First-principles data

| formula | symmetry | system | functional | remark | V/N [Å^3/atom] | experiment |
|---|---|---|---|---|---|---|
| CdZn₆Se₇ | R3m | +1.5% equibiaxial strain in (0001) | DFT (PBEsol) | - | 23.6 | - |
| TaSe2 | P-6m2 | - | rev-vdW-DF2 | - | 21.9 | TaSe2 (P63/mmc): volume 21.67 Å³/atom (diffraction) |
| LiSrHfNbO6 | F-43m | - | DFT (r2SCAN) | - | 13.0 | - |
| La3NbO7 | Cmcm | +0.8% uniaxial strain along [010] | MACE-MPA-0 (machine-learned potential) | - | 15.3 | unstrained La3NbO7 (Cmcm): volume 15.01 Å³/atom (diffraction) |
| Al₄P₃Sb | P4̄m2 | - | DFT (PBEsol) | - | 22.4 | - |
| RbYO₂ | R3̄m | - | SevenNet-l3i5+D3(BJ) (machine-learned potential) | - | 17.2 | - |
| Fe₂Se₃ | R3̄ | non-spin-polarized | DFT (PBEsol) | - | 15.8 | - |
| NbRe₂Se₂Te₄ | P3m1 | - | r2SCAN+rVV10 | - | 25.3 | - |
| Y₃Sc₃AsS₅ | Cm | - | PET-MAD-S 1.6 (machine-learned potential) | - | 20.0 | - |
| MgZrIrAl | F4̄3m | - | DFT (LDA) | - | 16.0 | - |
| NbAu₂ | P6/mmm | -3% equibiaxial strain in (112̄0) | DFT (PBEsol) | - | 16.2 | unstrained NbAu2 (P6/mmm): volume 16.89 Å³/atom (diffraction) |
| Cd4HgSe2Te3 | R3m | +2.4% uniaxial strain along [11-20] | MACE-MPA-0 (machine-learned potential) | - | 34.4 | - |
| Heusler MnNi₂Sb | Fm3̄m | - | DFT (PBEsol) | - | 13.3 | volume 13.50 Å³/atom (diffraction) |
| Sc₄BP₂ | I4/mmm | - | SCAN+rVV10 | - | 18.5 | - |
| α-Ta | - | - | EAM (force field) | - | 18.0 | volume 18.06 Å³/atom (diffraction) |
| Ni5Cu | P-6m2 | +0.75% biaxial strain in the (0001) plane | SevenNet-l3i5 (machine-learned potential) | - | 11.0 | - |
| LaY5Sc2O12 | P1 | at 9 GPa | DFT (PBEsol) | - | 13.5 | - |
| Si7Ge2Sn5 | R3m | at 3 GPa | DFT (r2SCAN) | - | 24.4 | - |
| SrPdF₆ | R3̄m | - | DFT (PBEsol) | - | 13.1 | - |
| C₃Ge₁₂Si | R3m | - | PET-MAD-S 1.6 (machine-learned potential) | - | 18.3 | - |
| CaCu6Ga2 | P4/mmm | - | DFT (r2SCAN) | - | 14.8 | - |
| WTi₂IrO₈ | Cmm2 | at 5 GPa | DFT (r2SCAN) | - | 10.6 | - |
| La₂Fe₂CoPtB₄ | C222 | +1.5% uniaxial deformation along [001] | DFT (PBEsol) | - | 13.8 | - |
| Ru₂Co₅Ni | I4/mmm | - | hybrid DFT (HSE06) | doubtful: the cell isn't fully relaxed | 12.6 | - |